Calculations on CuPO₄ (space group I4̄) (using the CuAsO₄ cell parameters) with r²SCAN yield an average distance from each atom to its closest neighbor of 1.596 angstrom and a mean distance d_avg of the 4 nearest atoms from the P site of 1.543 angstrom.
Calculations on Cu2Si (space group Immm) with vdW-DF2 (remark: doubtful: it relaxed to a cell whose proportions differ from the given one's by over 8%) yield a formation energy of 0.2 eV/atom.
With HSE, we obtain for V₃Ag (space group Pm3̄n) (remark: doubtful) a mean atomic volume of 14 Å3/atom.
Calculations on Nb₄VCrC₂N₄ (space group Cm) ((100) plane strained biaxially by +1.5%) with r²SCAN yield an electronic density of states near the Fermi level (within about 0.4 eV) of 0.379 states/eV per atom, an E(ε) − E(0) of 9.663 meV/atom and a half-trace of the in-plane stress tensor (compression negative) of 9.943 GPa.
With r²SCAN, we obtain for Mg₂ScPd₃ (space group P4/mmm) (remark: without LO-TO splitting) a highest phonon wavenumber at q = 0 (without LO–TO splitting) of 301 cm^-1.
Calculations on B3As2Sb (space group Imm2) (-2.4% biaxial strain in the (010) plane) with GGA-PBEsol (remark: doubtful) yield a mean clamped-ion dielectric constant of 10.44, an average lattice thermal conductivity at room temperature of 283.5 W m-1 K-1, a mean κ_lat of the monoisotopic crystal at room temperature of 334.8 W m-1 K-1 and a static refractive index n(0) averaged over directions of 3.231.
With HSE, we obtain for AgCu₂AsTe₄ (space group I4̄2m) ((001) plane strained biaxially by +1.6%) (remark: doubtful) a calculated E_gap of 0.3 eV.
With rMS-RPBEl, we obtain for Si5CGe4 (space group I-4m2) (at 12 GPa) a mean atomic volume of 17 Å3/atom.
Calculations on WRuNi₂ (space group I4̄m2) with r²SCAN yield an in-plane ρλ product of 11.92 10⁻¹⁶ Ω m² and a bulk resistivity × MFP, c direction of 7.739 10⁻¹⁶ Ω m².
With DFT-LDA, we obtain for Mg₄ZnAl (space group I422) an electronic density of states near the Fermi level (within about 0.2 eV) of 0.383 states/eV per atom.
With LAK, we obtain for Na₆AgAuO₂ (space group P6̄m2) a calculated E_gap of 0.8 eV.
With r2SCAN+rVV10, we obtain for germanium diselenide (space group P6₃mc) an electronic density of states near the Fermi level (within about 0.2 eV) of 0.202 states/eV per atom.
Calculations on CuGaC₄P₃N (space group R3m) with r²SCAN yield a mean atomic volume of 26 Å3/atom.
With GGA-PBEsol, we obtain for FeIrSi₈ (space group Cmmm) a formation energy of -0.3 eV/atom.
Calculations on CuInSb (space group P4/nmm) with HSE (remark: doubtful: it includes the strain energy of another functional's geometry) yield a formation energy of 0.0 eV/atom.
Calculations on r-boron nitride with GFN1-xTB (tight binding) yield a mean atomic volume of 9 Å3/atom. In the lab, BN (F-43m) shows a volume of 5.91 Å³/atom (diffraction).
With vdW-DF-cx, we obtain for Ba2CoAl (space group R3m) an electronic density of states near the Fermi level (within about 0.2 eV) of 0.966 states/eV per atom and a Fermi velocity averaged over the Fermi surface of 2.362 10⁵ m/s.
Calculations on Cu₂GeCl₆ (space group R3̄) with DFT-LDA yield an average electron effective mass of 0.38 m0.
Calculations on ordered CuAlTeSe₀.₅S₀.₅ (space group P1) with PET-MAD-S 1.6 (machine-learned potential) yield a modulus of rigidity (Hill average) of 27.43 GPa, a Young's modulus (Voigt–Reuss–Hill average) of 71.63 GPa, a highest zone-center phonon frequency of the computed cell of 388.0 cm^-1, an enthalpy of mixing ΔH_mix from the C2 end members Cu₂Al₂SeS₃ and Cu₂Al₂Te₃Se of 18.64 meV/atom, an isotropic Poisson ratio (VRH) of 0.306 and a speed of sound (longitudinal, polycrystalline) of 4.494 km s⁻¹.
With MS-B86bl, we obtain for Ga₄NSb₂As (space group I4̄2m) a mean atomic volume of 22 Å3/atom.
Calculations on Ba₂InO₃Br (space group P4/nmm) ((001) plane strained biaxially by -1%) with r2SCAN+D3(BJ) yield an E(ε) − E(0) of 1.984 meV/atom and a half-trace of the in-plane stress tensor (compression negative) of -1.609 GPa.
Calculations on ordered InSe₂.₅S₀.₅ (space group P1) with rVV10 yield a modulus of rigidity (Hill average) of 10.68 GPa, a Young's modulus (Voigt–Reuss–Hill average) of 27.83 GPa, a highest zone-center phonon frequency of the computed cell of 267.8 cm^-1, an enthalpy of mixing ΔH_mix from the P1 end members InSe₃ and InS₃ of -6.821 meV/atom and an isotropic Poisson ratio (VRH) of 0.303.
Calculations on In₂HfZn₃ (space group P4/mmm) with r²SCAN yield a lowest Γ-point phonon frequency excluding acoustic modes (imaginary reported as negative) of 48.51 cm^-1.
With r²SCAN, we obtain for MAX-phase niobium germanium carbide a phonon-limited in-plane resistivity ρab at room temperature of 22.14 μΩ cm, a phonon contribution to the c-axis resistivity at room temperature of 16.91 μΩ cm, a λ of 0.408 and a mean free path le of conduction electrons at room temperature of 7.835 nm.